Q: What does HSE06@PBE give for AlBNAs [P-6m2]?
A: The calculated band gap E<sub>g</sub> is 1.03 eV.

In experiments on La2Ni2In (P4/mbm), the band gap is 0 eV (a metal, no gap).
Q: What does vdW-DF give for tetragonal La<sub>2</sub>Ni<sub>2</sub>In [No. 127]?
A: The calculated band gap E<sub>g</sub> is 0.00 eV.

Q: What does HSEsol give for a (11-20) slab of rhombohedral CdHgSSe [No. 160] (film thickness 4.2 Å)?
A: The calculated band gap E<sub>g</sub> is 2.45 eV.

Task: estimate the HSE06@PBE result for orthorhombic AgAuS [No. 63].
Answer: calculated band gap E<sub>g</sub> 1.22 eV

When bulk AlAs (zincblende, F-43m) is measured, the band gap is 2.23 eV (0 K).
Q: What does RPBE give for a (110) slab of AlAs (film thickness 16.2 Å)?
A: The calculated band gap E<sub>g</sub> is 1.08 eV.

Q: What does HSE give for trigonal ordered Cs<sub>0.5</sub>Li<sub>1.5</sub>S [No. 164]?
A: The calculated band gap E<sub>g</sub> is 3.62 eV.

Task: estimate the HSE result for a (110) slab of tetragonal ordered Sc<sub>0.5</sub>In<sub>0.5</sub>N [No. 123] (film thickness 11.5 Å) (remark: doubtful: the step to a band edge, which was taken from another method's bands, may not hold here).
Answer: calculated band gap E<sub>g</sub> 0.80 eV

When bulk Si (phase not stated) is measured, the band gap is 1.12 eV (298 K, indirect, bulk).
Q: What does LDA give for a (110) slab of β-tin Si (film thickness 8.5 Å)?
A: The calculated band gap E<sub>g</sub> is 0.00 eV.

Experimentally, CaF2 (Fm-3m) has a band gap of 12.5 eV.
Q: What does HSE06@PBE give for cubic CaF<sub>2</sub> [No. 225]?
A: The calculated band gap E<sub>g</sub> is 9.49 eV.

In the lab, bulk SiRu (P213) shows a band gap of 0.31 eV (activated resistivity).
Task: estimate the r²SCAN result for a (110) slab of CsCl-type SiRu [No. 221] (film thickness 10.3 Å).
Answer: calculated band gap E<sub>g</sub> 0.00 eV

Task: estimate the HSE result for monoclinic YScTa<sub>2</sub>O<sub>8</sub> [No. 5].
Answer: calculated band gap E<sub>g</sub> 5.41 eV

Q: What does GLLB-SC give for a film, in (110) orientation, of InAs (thickness of about 9 Å, with substitution of the outermost As by Sb)?
A: The calculated band gap E<sub>g</sub> is 1.27 eV.